crystal & space group & system & theory & remark & result & observed \\
\hline
MgHgCd₂S₄ & Pmm2 & - & GW (G₀W₀@PBEsol) & - & calculated direct band gap 1.769 eV & - \\
rhombohedral bismuth(III) selenide & R3̄m & -4.5% uniaxial strain parallel to [0001] & HSE06+D3(BJ) & - & calculated direct band gap 0.360 eV & unstrained Bi2Se3 (tetradymite, R-3m): band gap = 0.27 eV (298 K) \\
AlB₂P₃ & P3m1 & pressure: 4 GPa & HSE06 & - & calculated direct band gap 2.159 eV & - \\
Mn₂OSe & Fdd2 & - & HSE06 & - & calculated direct band gap 2.530 eV; maximum atom-resolved spin moment 4.138 Bohr magnetons & - \\
Pb₂GeSSe₂ & Imm2 & - & HSE06 & - & calculated direct band gap 0.795 eV & - \\
lanthanum hafnate & C2/m & lattice parameters set to La₂Ti₂O₇ values & RS-DDH & - & calculated direct band gap 6.154 eV & - \\
Al₂ZnGeO₆ & R3 & - & HSE06 & - & calculated direct band gap 5.601 eV & - \\
TiHf₂SiC₄ & P3m1 & pressure: 8 GPa & PBEsol & - & calculated direct band gap 0.918 eV & - \\
Ga₂Tl₂S₃Te & P3m1 & pressure: 0.5 GPa & rVV10 & - & calculated direct band gap 0.256 eV & - \\
InSbSe₃ & Cmc2₁ & +3% uniaxial strain parallel to [100] & r2SCAN+D3(BJ) & - & calculated direct band gap 1.072 eV & unstrained InSbSe3 (Pnma): band gap = 0.92 eV (optical measurement) \\
MgHg2ZnTe4 & P-4m2 & on the lattice of CdHg2ZnTe4 & PBEsol & - & calculated direct band gap 0.298 eV & - \\
iron diarsenide & Pnnm & pressure: 8 GPa & HSE06 & doubtful: the k-points may have missed a band edge, or a crossing of bands & calculated direct band gap 1.710 eV & - \\
Sr₂Se₃ & I4₁md & - & HISS+SOC & - & calculated direct band gap 1.673 eV; hole conductivity effective mass (directional harmonic mean) 0.836 m_e & - \\
Mg₄CdS₄Se & I4̄m2 & biaxially strained by -4.5% in the (110) plane & r²SCAN & - & calculated direct band gap 3.138 eV & - \\
hafnon (hafnium silicate) & - & +2% (100) biaxial strain, out-of-plane dimension fixed & OFR2 & - & calculated direct band gap 5.650 eV & - \\
Zn₅MgS₄Te₂ & P3m1 & - & HSE12s & - & calculated direct band gap 1.253 eV & - \\